According to r²SCAN, Si$_{5}$CGe$_{4}$ (I$\bar{4}$m2) (at 12 GPa) has a DOS within ~0.2 eV of E$_{F}$ of 0.040 states/eV per atom.

At the HSEsol level, ZrSi$_{2}$Ge (I4/mmm) shows a DOS within ~0.2 eV of E$_{F}$ of 0.455 states/eV per atom and a ⟨v$_{F}$⟩ of 6.056 10⁵ m/s.

According to LDA (VWN), TiAu2 (I4/mmm) has a DOS within ~0.2 eV of E$_{F}$ of 0.773 states/eV per atom, a ⟨v$_{F}$⟩ of 1.657 10⁵ m/s and a maximum site-projected spin moment of 0.000 μB.

According to SCAN, ZnLaSn (I4/mmm) (keeping the MgLaSn lattice) (remark: doubtful: the average over energy may be far from the value at the Fermi level itself, and can even change the other way) has a DOS within ~0.2 eV of E$_{F}$ of 0.390 states/eV per atom.

At the PBEsol level, MgRuNi$_{2}$C (P4/mmm) shows a DOS within ~0.2 eV of E$_{F}$ of 0.289 states/eV per atom, a G$_{VRH}$ of 107.4 GPa, an E$_{Hill}$ of 275.4 GPa, an elastic constant C$_{11}$ of 364.3 GPa, an elastic constant C$_{12}$ of 119.9 GPa and an elastic constant C$_{13}$ of 108.6 GPa.

At the LDA level, CoPbF$_{6}$ (R$\bar{3}$) shows a DOS within ~0.2 eV of E$_{F}$ of 0.896 states/eV per atom, a spin polarisation of the electronic states near the Fermi level of -77.33 % and a maximum site-projected spin moment of 2.627 μB.

At the AM05 level, ZrCr$_{2}$Mn (F$\bar{4}$3m) (keeping the TiCr$_{2}$Mn lattice) shows a DOS within ~0.2 eV of E$_{F}$ of 0.617 states/eV per atom, a ⟨v$_{F}$⟩ of 4.289 10⁵ m/s and a maximum site-projected spin moment of 0.000 μB.

According to HISS, SrYZn$_{2}$Ga$_{2}$ (P$\bar{3}$m1) has a DOS within ~0.2 eV of E$_{F}$ of 0.320 states/eV per atom.

At the r²SCAN level, BaAgCl6 (R-3m) shows a DOS within ~0.2 eV of E$_{F}$ of 0.336 states/eV per atom.

At the r²SCAN level, Zr4NiCu3 (P4/mmm) shows a DOS within ~0.2 eV of E$_{F}$ of 1.211 states/eV per atom.

According to mBEEF, Ca2Ir (Fm-3m) has a DOS within ~0.2 eV of E$_{F}$ of 0.821 states/eV per atom and a ⟨v$_{F}$⟩ of 3.806 10⁵ m/s.

According to LDA, RuIr (P4/mmm) has a DOS within ~0.2 eV of E$_{F}$ of 0.875 states/eV per atom, a ⟨v$_{F}$⟩ of 7.241 10⁵ m/s, a G$_{VRH}$ of 251.2 GPa, an E$_{Hill}$ of 620.6 GPa, an elastic constant C$_{11}$ of 765.8 GPa and an elastic constant C$_{12}$ of 148.8 GPa.

According to optB88-vdW, InScCu$_{4}$ (F$\bar{4}$3m) has a DOS within ~0.2 eV of E$_{F}$ of 0.124 states/eV per atom.

According to optB88-vdW, Ca$_{2}$PdCuP$_{2}$ (P$\bar{6}$m2) has a DOS within ~0.2 eV of E$_{F}$ of 0.223 states/eV per atom.

According to r2SCAN+D4, LaN$_{2}$ (I4/mmm) has a DOS within ~0.2 eV of E$_{F}$ of 0.624 states/eV per atom and a ⟨v$_{F}$⟩ of 4.736 10⁵ m/s.

At the PBEsol level, Ru7Al (P-6m2) shows a DOS within ~0.2 eV of E$_{F}$ of 0.774 states/eV per atom.

At the MS-PBEl level, Ti$_{4}$CuAl$_{5}$ (P$\bar{6}$m2) shows a DOS within ~0.2 eV of E$_{F}$ of 0.907 states/eV per atom.

At the HSE06 level, Ga (Cmcm) (at 6 GPa) shows a DOS within ~0.2 eV of E$_{F}$ of 0.283 states/eV per atom and a ⟨v$_{F}$⟩ of 15.39 10⁵ m/s.

At the BEEF-vdW level, D03 Fe$_{3}$Ge (+2.4% [111] uniaxial strain, lateral dimensions fixed) shows a DOS within ~0.2 eV of E$_{F}$ of 0.869 states/eV per atom, a ⟨v$_{F}$⟩ of 3.257 10⁵ m/s, a spin polarisation of the electronic states near the Fermi level of -31.85 %, a maximum site-projected spin moment of 2.544 μB, an energy relative to the unstrained structure of 6.316 meV/atom and a tension-positive uniaxial stress of 6.811 GPa. Experiment gives unstrained Fe3Ge (Pm-3m) an ordered moment of 2.2 μB (for Fe, magnetization and Mossbauer spectroscopy).

At the PBEsol+SOC level, Ti4Co3Cu (Pmmm) shows a DOS within ~0.2 eV of E$_{F}$ of 1.090 states/eV per atom and a maximum absolute m$_{orb}$ over all atomic sites of 0.029 μB.

According to HSE06, BaCu$_{2}$As$_{2}$ (P4/nmm) (+3.6% shear, axes [001] and [100]) has a DOS within ~0.2 eV of E$_{F}$ of 0.311 states/eV per atom, an energy relative to the unstrained structure of 4.763 meV/atom and a shearing stress (τ) of 2.108 GPa.

At the LDA level, AgAu$_{2}$Al (Cm) shows a DOS within ~0.2 eV of E$_{F}$ of 0.233 states/eV per atom and a ⟨v$_{F}$⟩ of 9.411 10⁵ m/s.

At the PBEsol+SOC level, MnNiPdSe$_{6}$ (P312) (remark: not the ground state) shows a DOS within ~0.2 eV of E$_{F}$ of 0.422 states/eV per atom, a maximum site-projected spin moment of 2.877 μB and a maximum absolute m$_{orb}$ over all atomic sites of 0.034 μB.

According to PBEsol, NdNi4In (F-43m, #216) (constrained to the NdNi4Cd lattice) (remark: doubtful) has a DOS within ~0.2 eV of E$_{F}$ of 1.852 states/eV per atom and a spin polarisation of the electronic states near the Fermi level of 72.28 %.